Co2Cr3O12 [R-3]
functional: DFT-r2SCAN
density: 3.46 g/cm³
energy above competing phases: 2 meV/atom
cohesive energy: 4.75 eV/atom

ScMoN2 [P63/mmc], (10-12) face
functional: DFT-r2SCAN
work function: 3.55 eV

D022 Mn3Ge
functional: DFT-r2SCAN
bulk modulus: 122 GPa
experimental value: Mn3Ge (hexagonal kagome, antiferromagnetic, P63/mmc): bulk modulus = 65.9 GPa (single crystal, 300 K, resonant ultrasound spectroscopy)

1T-VS2 [P-3m1]
functional: r²SCAN+rVV10
exfoliation energy: 23.7 meV/Å²
exfoliation energy without the dispersion term: 5.3 meV/Å²

ordered Mg0.5Zn0.5O [R-3m]
functional: DFT-r2SCAN
net magnetic moment: 0.00 μB/atom

ordered Cd0.5Zn0.5S [Pna21]
functional: DFT-HSE06
theoretical least direct gap: 2.73 eV
theoretical band gap with spin-orbit coupling: 2.71 eV

LiTlCuInS4 [I-4]
functional: DFT-r2SCAN
theoretical band gap: 0.50 eV

Sc6RuTe2 [P-62m]
functional: r²SCAN+rVV10
density: 5.29 g/cm³
energy above competing phases: -9 meV/atom
cohesive energy: 4.91 eV/atom
states at Fermi level: 0.95 per eV per atom

Rb2Mg3Mo6O16 [P63/mmc]
functional: DFT-r2SCAN
net magnetic moment: 0.00 μB/atom

SrY2Co2Si3O12 [I41/acd]
functional: r²SCAN+U
shear modulus: 78 GPa
Young's modulus: 201 GPa

Y5Ru2Rh2 [I4/mmm]
functional: r²SCAN+rVV10
volume: 21.3 Å³/atom

Cu2ZnHfS4 [I-42m], (001) surface
functional: the study of adsorption in HSE06 (starting from r²SCAN's structures)
adsorption energy of H by HSE06: 1.35 eV

ordered Ge0.2Si0.8 [I41/a]
functional: DFT-r2SCAN
density: 2.98 g/cm³
energy above competing phases: 4 meV/atom
cohesive energy: 4.51 eV/atom

Sr3Pd15Bi2 [P4/mmm]
functional: r²SCAN, harmonic
lowest optical phonon at Γ (negative if imaginary) by r2SCAN: 33 cm⁻¹
highest phonon at Γ without the LO shift by r2SCAN: 172 cm⁻¹
lowest phonon among the waves that double the cell (negative if imaginary) by r2SCAN: 16 cm⁻¹
most imaginary phonon (negative, or 0 if there is none) by r2SCAN: 0 cm⁻¹
top of the phonon spectrum by r2SCAN: 182 cm⁻¹
mean phonon frequency by r2SCAN: 104 cm⁻¹

RbY3In2Se6 [P-1]
functional: DD-r²SCANH with spin-orbit coupling
theoretical band gap: 2.05 eV

La3BiO2 [I4/mmm]
functional: DFT-r2SCAN
elongation of the equilibrium shape: 1
flatness of the equilibrium shape: 1.04
share of the equilibrium shape on its main form of face: 27 %
mean surface energy of the equilibrium shape: 0.71 J/m²
formation energy of a 5 nm particle: -2.291 eV per atom
sphericity of the equilibrium shape: 0.98

YHf2Au7 [P4/mmm]
functional: DFT-r2SCAN
volume: 19.0 Å³/atom

Y3GaS6 [Cmc21]
functional: DFT-r2SCAN
net magnetic moment: 0.00 μB/atom

Ca4CdO5 [R-3m]
functional: r²SCAN+rVV10
formation energy: -2.89 eV/atom

Ag2Te3O8 [P21/c]
functional: DFT-r2SCAN
theoretical least direct gap: 1.98 eV

Ga6SnIO13F3 [Cm]
functional: optB86b-vdW
theoretical band gap: 0.21 eV

Ru2ZnAl2 [I4mm]
functional: DFT-r2SCAN
density: 7.94 g/cm³
energy above competing phases: 109 meV/atom
cohesive energy: 4.74 eV/atom
states at Fermi level: 0.51 per eV per atom

HfZr4Ge3 [I4/mcm], (411) surface
functional: DFT-r2SCAN
work function: 3.72 eV

ZnInGaP4H4 [Pc]
functional: DFT-HSE06
theoretical least direct gap: 2.82 eV
density: 3.15 g/cm³
energy above competing phases: 29 meV/atom